Computed values

| Compound | Space group | Case | lab value | Method | Remark | Result |
|---|---|---|---|---|---|---|
| Sn2SSe | Amm2 | 2D slab, 1 layer | - | HSE06@PBE | doubtful | ionization energy 4.54 eV |
| Mn-Fe compound MnFe5 | C2/m | (100) surface plane, 6.8 Å film | - | DFT (PBEsol) | - | density of states within about 0.2 eV of the Fermi level 1.193 states/eV per atom; spin polarisation near the Fermi level 23.14 %; largest spin moment on one atom 2.512 μB |
| SnGeS2Se2 | Pm | 2D slab, 1 layer | - | PBE0@PBE | - | calculated smallest direct gap 1.726 eV |
| MnCr2O4 | F-43m | neutral Cr vacancy, 28-atom cell | - | DFT (PBEsol) | - | net spin moment of the cell 18 μB; largest spin moment on one atom 3.623 μB |
| rubidium sodium lithium oxide (RbNaLi2O2) | Pmn2_1 | (100) surface plane, 5.2 Å film | - | DFT (PBE) | - | ionization energy 2.70 eV |
| CoNiGeSi | Pmc2_1 | - | - | DFT (PBEsol) | - | formation energy -0.48 eV/atom |
| YP (yttrium phosphide) | Fm-3m | (001) surface plane, 16.8 Å film | - | DFT (PBEsol) | - | density of states within about 0.2 eV of the Fermi level 0.102 states/eV per atom |
| CuO (cupric oxide) | P6_3mc | - | CuO (C2/c): volume 9.85 Å³/atom (diffraction) | MACE-MPA-0 (machine-learned potential) | doubtful: it relaxed to a cell whose proportions differ from the given one's by over 8% | volume 11.5 Å³/atom |
| Co2NiSi6 | P-3m1 | As substituting for Si (next to 4 Co), 16.7% As | - | AM05 | - | density of states within about 0.4 eV of the Fermi level 0.215 states/eV per atom |
| indium gallium selenide (In5GaSe6) | Cm | 2D slab, 1 layer | - | r²SCAN+D3(BJ) | - | mean distance to the nearest neighbour 2.594 Å; height between the outermost atoms 5.421 Å; lattice constant a 3.970 Å; lattice constant b 20.64 Å |
| Cu-Zr compound CuZr2 | C2/m | (110) surface plane, 12.0 Å film | - | r²SCAN+D3(BJ)-ATM | - | density of states within about 0.2 eV of the Fermi level 1.009 states/eV per atom |
| Mg2SnSiN4 | C2 | bismuth atom occupying a tin lattice site, 1 in 4 | - | MACE-MPA-0+D3(BJ) (machine-learned potential) | - | substitution energy 2.15 eV |
| GeSi5N8 | Pm | neutral missing nitrogen atom (site 8 of 8), 28-atom cell, from the pure elements | - | SevenNet-0 (machine-learned potential) | - | formation energy 5.49 eV |
| aluminum indium gallium oxide (AlIn2GaO6) | R3 | - | - | DFT (PBE) | - | calculated band gap 1.94 eV |
| In2PSb | R3m | (11-20) surface, 4.4 Å film | - | DFT (PBEsol) | - | ionization energy 5.09 eV |
| magnesium cadmium mercury selenide (MgCdHgSe3) | P3m1 | - | - | PBE0@PBE | - | calculated widest gap near the Fermi level 1.757 eV; calculated gap between filled and empty levels 1.757 eV |
| zirconium platinum germanide (ZrPtGe2) | Pmn2_1 | neutral missing platinum atom, 32-atom cell, from the pure elements | - | PET-OMAD-S (machine-learned potential) | - | formation energy 1.71 eV |
| D022 VNi3 | - | (100) surface plane, 7.0 Å film | - | DFT (r2SCAN) | - | density of states within about 0.2 eV of the Fermi level 1.158 states/eV per atom |
| Pt2GeSi | - | (010) film, about 12 Å thick (on the ordered crystal's own axes), with Pd for the outermost Ge | - | DFT (PBE) | - | density of states within about 0.2 eV of the Fermi level 0.312 states/eV per atom |
| Au | Im-3m | (110) surface, 9.2 Å film | Au (Fm-3m): mean surface energy 1.4 J/m² (solid-vapor) | EAM (force field) | - | surface energy 0.95 J/m2 |
| nickel ruthenium silicide (Ni3RuSi8) | Pm-3m | neutral missing silicon atom, 24-atom cell | - | DFT (PBEsol) | - | mean outward shift of the defect site's first shell of neighbours -0.006 Å; largest shift of a host atom 0.046 Å |
| GeSi3O8 | Cmmm | neutral Li interstitial, 24-atom cell, from the pure elements | - | MACE-MPA-0+D3(BJ) (machine-learned potential) | - | formation energy 0.66 eV |
| WMoSe3Te | P3m1 | antimony atom occupying a tellurium lattice site, 1 in 4 | - | DFT (PBE) | - | calculated gap between filled and empty levels 0.000 eV |
| Ni-In compound Ni2In3 | P-3m1 | (0001) surface plane, 15.7 Å film | - | DFT-LDA | - | mean distance to the nearest neighbour 2.598 Å; distance between the film's outermost nuclei 14.13 Å; shortest distance between two atoms 2.581 Å |